Simulation summary

LaRuSnSi (P21/m), cell parameters taken from LaRuGeSi
functional: PBEsol+DMFT
largest lasting moment of a d shell in the paramagnet: 0.049 μB
largest instantaneous moment of a d shell: 1.424 μB
mass enhancement of the quasiparticles: 1.048

CuAgSb2O4 (Pmn21)
functional: MACE-MPA-0 (machine-learned potential)
remark: doubtful: it relaxed to a cell whose proportions differ from the given one's by over 8%
energy of formation: -0.90 eV/atom

Mn2N (Pnnm), (001) in-plane biaxial strain of +2%, no out-of-plane cell relaxation
functional: MS2
theoretical band gap: 0.00 eV

La2TiN2Se2 (I4/mmm), on the lattice of La2ZrN2Se2
functional: MGGAC
theoretical smallest direct gap: 0.773 eV

Sr2In6Ga (P-3m1), cell parameters taken from Sr2In6Sn
functional: r2SCAN+SOC
remark: doubtful
density of states within about 0.2 eV of the Fermi level: 0.390 states/eV per atom

VPt2 (I41/amd)
functional: PBEsol
volume: 14.2 Å³/atom
measured: VPt2 (Immm): volume = 14.39 Å³/atom (diffraction)

Sr3Al3Si2SbO14 (P321)
functional: PBEsol
shear modulus (Hill average): 50.35 GPa
Young's modulus (Hill average): 130.9 GPa
elastic constant C11: 157.8 GPa
elastic constant C12: 74.52 GPa
elastic constant C13: 79.45 GPa

Tl2LiCrH6 (P-3m1)
functional: MACE-MPA-0 (machine-learned potential)
remark: without LO-TO splitting
top optical phonon: 1436 cm-1

Ti4IrNi3 (R-3m), +1.6% biaxial strain in the (0001) plane
functional: HSE06
volume: 13.9 Å³/atom

chalcopyrite CuGaTe2, +1% strain along the [110] axis, no transverse cell relaxation
functional: B1WC
theoretical smallest direct gap: 1.190 eV
measured: unstrained CuGaTe2 (chalcopyrite, I-42d): band gap = 1.24 eV (direct)

Na2AgAsS4 (I-4)
functional: r2SCAN
hole mass (harmonic mean over directions): 1.247 m_e

Mn6ZnSnN2 (P4/mmm)
functional: MACE-MPA-0 (machine-learned potential)
elastic constant C44: 64.17 GPa
Poisson's ratio (Hill average): 0.237
longitudinal speed of sound in a polycrystal: 4.865 km/s
transverse speed of sound in a polycrystal: 2.856 km/s
elastic Debye temperature: 414.3 K

Nb3Mn5Co3Ga (P3m1)
functional: HSEsol
density of states within about 0.4 eV of the Fermi level: 0.652 states/eV per atom

Fe3PtPdNi7 (Pmmm)
functional: SevenNet-l3i5 (machine-learned potential)
volume: 11.9 Å³/atom

MoCo2Pt (I4/mmm)
functional: EAM (force field)
remark: doubtful
bulk modulus: 181 GPa

Hf3Sn2S3Se7 (P3m1)
functional: rev-vdW-DF2
mean electron mass: 0.42 m_e

ordered AlZrSe1.5S1.5 (Pm)
functional: BEEF-vdW
density of states within about 0.2 eV of the Fermi level: 0.385 states/eV per atom

ordered YSc0.5In0.5N2 (I-4m2)
functional: r2SCAN
onset of strong absorption (10 per μm): 2.195 eV
reflectance at 589 nm: 30.27 %
refractive index at 589 nm: 3.398
extinction coefficient at 589 nm: 0.387
refractive index at 193 nm: 2.290
extinction coefficient at 193 nm: 1.425

RhCo3Ag3Cu (P-4m2)
functional: r2SCAN
remark: doubtful: it relaxed to a cell whose proportions differ from the given one's by over 8%
reflectance at 589 nm: 64.00 %
refractive index at 589 nm: 2.121
extinction coefficient at 589 nm: 3.719
refractive index at 193 nm: 1.300
extinction coefficient at 193 nm: 1.509

ZrNi2P2 (I4/mmm)
functional: MS-PBEl
density of states within about 0.2 eV of the Fermi level: 0.326 states/eV per atom

Zn5Sc3 (Cmmm)
functional: PET-OMAD-S (machine-learned potential)
energy of formation: -0.33 eV/atom

AgAlSe2 (P-4m2), biaxial ε_∥ = +3%, (001) plane
functional: TASK
onset of strong absorption (10 per μm): 3.931 eV
reflectance at 589 nm: 16.53 %
refractive index at 589 nm: 2.370
extinction coefficient at 589 nm: 0.007
refractive index at 193 nm: 2.426
extinction coefficient at 193 nm: 1.365
measured: unstrained AgAlSe2 (chalcopyrite, I-42d): refractive index = 2.47

MgSbS2I (C2/m)
functional: PBEsol+D3
remark: doubtful: it includes the strain energy of another functional's geometry
energy of formation: -0.96 eV/atom

NaSbTe2 (Amm2), P1 chemical order, 50% hetero-pairs
functional: LDA
remark: doubtful: it includes the strain energy of another functional's geometry
energy relative to the C2/c order: -37.04 meV/atom